First-principles data

Calculations on a 2D sheet of InS in P6_3/mmc (2 ML) with r2SCAN meta-GGA yield an ionization energy of 6.4 eV.
With DFT (PBE), we obtain for a (0 0 1) slab of B1 AgCl (14.0 Å thick layer) an ionization energy of 5.5 eV. As measured, AgCl (Fm-3m) has an ionisation energy of 6 eV (photoemission threshold).
Calculations on a sheet of BiSbSe2Te in R3m (2 layers) with DFT-LDA yield an ionization energy of 5.5 eV.
Calculations on a slab cut parallel to the (10-10) plane of MgTe (~7 Å thick) with DFT (PBE) yield an ionization energy of 5.6 eV.
Calculations on a (1 0 0) slab of GaIn3Te2Se2 in C2 (8.1 Å thick layer) with DFT (PBEsol) (remark: doubtful: the cells may differ in a second way, such as a distortion that only some of them made, so their differences needn't come from the stated change) yield an ionization energy of 4.9 eV.
With DFT (PBEsol), we obtain for a (10-10) slab of hexagonal InN (6.2 Å thick layer) an ionization energy of 5.3 eV.
Calculations on a (0 1 0) slab of SnGeO4 in Pmn2_1 (9.3 Å thick layer) with PBE+D3(BJ) yield an ionization energy of 8.0 eV.
With PW91, we obtain for a (11-20) slab of SnSi5 in P3m1 (6.0 Å thick hydrogen-passivated film) an ionization energy of 4.9 eV.
Calculations on a slab cut parallel to the (001) plane of CaCl2 (ca. 10 Å thick, outermost calcium exchanged for barium) with r2SCAN meta-GGA yield an ionization energy of 5.6 eV.
With HSE06@PBE, we obtain for a (0 0 1) slab of scheelite-type YAsO4 (8.4 Å thick layer) an ionization energy of 8.7 eV.
With DFT-LDA, we obtain for a (110) film of TlI (about 15 Å thick, with In for the outermost Tl) an ionization energy of 5.2 eV.
Calculations on a 2D sheet of Sb4Se3Te3 in Pm (1L) with PBEsol+D3 (remark: doubtful) yield an ionization energy of 5.3 eV.
With HSE06@PBE, we obtain for the (100) surface of CaCdF4 in C2/m (6.2 Å film) an ionization energy of 9.7 eV.
Calculations on a (10-11) slab of MgGeO3 ilmenite (8.2 Å thick layer) with RPBE yield an ionization energy of 5.9 eV.
Calculations on a (1 1 0) slab of zinc-blende AlSb (8.7 Å thick layer) with PBE+D3 yield an ionization energy of 4.7 eV. In the lab, it shows an ionisation energy of 5.15 eV (single crystal, (110) face, photoelectric threshold).
With r2SCAN+rVV10, we obtain for the (010) surface of Hg2ZnTe3 in Imm2 (20.6 Å film) an ionization energy of 5.2 eV.
Calculations on a 2D sheet of 3R-MoS2 (1L) with DFT-LDA yield an ionization energy of 6.0 eV. In experiments on MoS2 (2H monolayer, P63/mmc), the ionisation energy is 6.02 eV (monolayer, UPS).
With HSE06@PBE, we obtain for a 2D sheet of Ga4Se3S an ionization energy of 6.4 eV.
With LDA+SOC, we obtain for the (001) surface of rock-salt NaBr in Fm-3m (15.1 Å film) an ionization energy of 6.4 eV.
With PBE+D3(BJ)+SOC, we obtain for a (1 1 0) slab of zinc-blende MgSe (8.4 Å thick layer) an ionization energy of 6.2 eV.
Calculations on a 2D sheet of InSbTe3 in R3m (1L) with PBE+D3(BJ) (remark: doubtful) yield an ionization energy of 4.8 eV.
Calculations on a (10-10) slab of Cs2ClBr in R-3m (7.4 Å thick layer) with HSE06@PBE yield an ionization energy of 5.9 eV.
Calculations on a sheet of SbI3 with DFT (PBE) yield an ionization energy of 6.2 eV.
Calculations on a 2D sheet of BiSbSe3 in R3m (2 ML) with PBE+D3(BJ) (remark: doubtful) yield an ionization energy of 5.3 eV.
Calculations on a sheet of Mg2Sb2Se5S with r2SCAN meta-GGA (remark: doubtful) yield an ionization energy of 6.2 eV.
Calculations on a (1 0 0) slab of BiBaO2Cl in Cmcm (11.6 Å thick layer) with HSE06 hybrid DFT yield an ionization energy of 6.8 eV.
With DFT (PBEsol), we obtain for a 2D sheet of MoWS2Se2 in Cm (2 ML) (remark: doubtful) an ionization energy of 4.7 eV.
With HSE06 hybrid DFT, we obtain for a slab cut parallel to the (11-20) plane of AlScN2 (~9 Å slab cut parallel to the {110} planes of the cubic parent structure) an ionization energy of 4.4 eV.
Calculations on the (001) surface of stishovite (SiO2) in P42/mnm (4.0 Å film) with DFT (PBE) yield an ionization energy of 7.0 eV. In the lab, SiO2 (amorphous) shows an ionisation energy of 9.4 eV.
Calculations on a (11-20) slab of wurtzite AlP in P6_3mc (7.7 Å thick layer) with HSE06@PBE yield an ionization energy of 6.3 eV.
Calculations on a (1 0 0) slab of NbYO4 in P2_1 (5.2 Å thick layer) with DFT (PBE) yield an ionization energy of 6.8 eV.
With HSE06@PBE, we obtain for a 2D sheet of SnSSe in P3m1 (2 ML) an ionization energy of 6.7 eV.